Computed values

According to r2SCAN+rVV10, the (11-20) facet of O3-type sodium chromium disulfide (thickness t = 5.3 Å) has an IP of 4.12 eV.
In experiments on Sr2Si (Pnma), the volume is 33.35 Å³/atom (diffraction). At the DFT (PBE) level, orthorhombic distrontium silicide shows a V/N of 33.5 Å3/atom.